Calculated properties

trigonal Al2Co8NbTi (P3m1, no. 156) by PBEsol => density of states within about 0.4 eV of the Fermi level 1.179 states/eV per atom, spin polarisation near the Fermi level -20.30 %, largest spin moment on one atom 0.707 μB
trigonal Bi2Se (P-3m1, no. 164), +1% biaxial strain in the (0001) plane by r2SCAN+D3(BJ) => density of states within about 0.4 eV of the Fermi level 0.517 states/eV per atom, mean in-plane stress, positive in tension 0.595 GPa
orthorhombic NbO4V (Pmma, no. 51), spins ferromagnetic by PBEsol (remark: doubtful: the average over energy may be far from the value at the Fermi level itself, and can even change the other way) => density of states within about 0.4 eV of the Fermi level 0.326 states/eV per atom, spin polarisation near the Fermi level 50.47 %
Ru2Co2Cu3Al7 (P4mm) by LDA => density of states within about 0.4 eV of the Fermi level 0.414 states/eV per atom, largest spin moment on one atom 0.002 μB
hexagonal Fe6Ge6Nb (P6/mmm, no. 191) by PBE => density of states within about 0.4 eV of the Fermi level 0.866 states/eV per atom, spin polarisation near the Fermi level -23.76 %, largest spin moment on one atom 1.989 μB; vs experiment: ordered moment = 2.05 μB (for Fe, 2 K, powder neutron diffraction)
hexagonal B2Mn (P6/mmm, no. 191), +1.6% biaxial strain in the (0001) plane, other dimensions held by LDA => density of states within about 0.4 eV of the Fermi level 0.331 states/eV per atom, largest spin moment on one atom 2.050 μB; vs experiment: unstrained B2Mn (P6/mmm): ordered moment = 2.6 μB (for Mn, 77 K)
trigonal ordered In1.5Ga1.5N2As (P3m1, no. 156), +1% biaxial strain in the (10-10) plane by SCAN => density of states within about 0.4 eV of the Fermi level 0.075 states/eV per atom
Mg14CuCoO16 (P4/mmm) by PBE (remark: doubtful) => density of states within about 0.4 eV of the Fermi level 0.200 states/eV per atom, spin polarisation near the Fermi level -42.58 %
VSnS4 (P3m1), spins alternating (10-10) planes by PBE+D3(BJ) => density of states within about 0.4 eV of the Fermi level 0.472 states/eV per atom, largest spin moment on one atom 0.877 μB, energy relative to the ferromagnetic start 74.36 meV per V atom
monoclinic MoN3NbZr (P2_1/m, no. 11), +2% uniaxial strain along [001], other dimensions held by PBEsol => density of states within about 0.4 eV of the Fermi level 0.233 states/eV per atom, energy relative to the unstrained cell 6.927 meV/atom, uniaxial stress, positive in tension 10.81 GPa
hexagonal AlHf2N3Ti2 (P6_3/mmc, no. 194), -1% biaxial strain in the (0001) plane by PBE => density of states within about 0.4 eV of the Fermi level 0.278 states/eV per atom, energy relative to the unstrained cell 3.089 meV/atom, mean in-plane stress, positive in tension -3.974 GPa
HfZr2MoB8 (Pmmm) by AM05 => density of states within about 0.4 eV of the Fermi level 0.244 states/eV per atom